crystal	symmetry	functional	result	expt.
Ga5AlP6	R3	DFT (PBEsol)	density 3.854 g/cm³; mean distance to the nearest neighbour 2.353 Å; lattice constant a 6.646 Å; lattice constant c 18.97 Å; mean distance from the P site to its 4 nearest neighbours 2.357 Å	-
LaPtSn	F-43m	DFT (r2SCAN)	density 9.295 g/cm³; mean distance to the nearest neighbour 2.973 Å; lattice constant a 6.865 Å; mean distance from the La site to its 4 nearest neighbours 2.973 Å	-
PbSrSn2O6	P-6m2	DFT (r2SCAN)	density 6.860 g/cm³; mean distance to the nearest neighbour 2.233 Å; lattice constant a 5.681 Å; lattice constant c 5.441 Å; mean distance from the Sn site to its 6 nearest neighbours 2.081 Å	-
ZrTiN2	P4/mmm	DFT (PBEsol)	density 6.479 g/cm³; mean distance to the nearest neighbour 2.200 Å; lattice constant a 3.120 Å; lattice constant c 4.400 Å; shortest distance from Ti to another atom 2.200 Å	-
zinc-blende gallium monophosphide	-	DFT (r2SCAN)	density 4.135 g/cm³; mean distance to the nearest neighbour 2.359 Å; lattice constant a 5.448 Å; mean distance from the P site to its 4 nearest neighbours 2.359 Å	density = 4.1297 g/cm³ (single crystal, 300 K), a = 5.45 Å (zincblende, table headed low temperature)
diindium trioxide	R3m	DFT (PBE)	density 6.595 g/cm³; mean distance to the nearest neighbour 2.153 Å; lattice constant a 3.553 Å; lattice constant c 19.18 Å; mean distance from the In site to its first shell of neighbours 2.206 Å	In2O3 (cubic, Ia-3): density = 7.18 g/cm³ (298 K)
GeTaCSn	P3m1	rev-vdW-DF2	density 8.180 g/cm³; mean distance to the nearest neighbour 2.310 Å; lattice constant a 3.280 Å; lattice constant c 8.371 Å; mean distance from the Ta site to its 3 nearest neighbours 2.046 Å	-
Ge3C	P3m1	DFT (PBEsol)	density 5.581 g/cm³; mean distance to the nearest neighbour 2.145 Å; lattice constant a 3.611 Å; lattice constant c 12.12 Å; mean distance from the C site to its 4 nearest neighbours 2.121 Å	-
AuZn3	Pm-3m	DFT (PBEsol)	density 11.16 g/cm³; mean distance to the nearest neighbour 2.745 Å; lattice constant a 3.882 Å; mean distance from the Zn site to its 12 nearest neighbours 2.745 Å	-
orthorhombic germanium(II) sulfide	Pnma	rVV10	density 3.913 g/cm³; mean distance to the nearest neighbour 2.487 Å; lattice constant a 10.81 Å; lattice constant b 3.727 Å; lattice constant c 4.411 Å; mean distance from the Ge site to its 3 nearest neighbours 2.488 Å	density = 4.2 g/cm³ (orthorhombic, B16 type), a = 10.47, b = 3.64, c = 4.3 Å (295 K, on the paper's own axes)
YScGaN3	Pmmm	DFT (PBE)	density 5.568 g/cm³; mean distance to the nearest neighbour 2.248 Å; lattice constant a 3.238 Å; lattice constant b 4.704 Å; lattice constant c 9.617 Å; mean distance from the Ga site to its 6 nearest neighbours 2.270 Å	-
YCuOTe	Pmm2	DFT (PBEsol)	density 6.041 g/cm³; mean distance to the nearest neighbour 2.264 Å; lattice constant a 3.997 Å; lattice constant b 4.313 Å; lattice constant c 4.721 Å; mean distance from the Y site to its 2 nearest neighbours 2.163 Å	-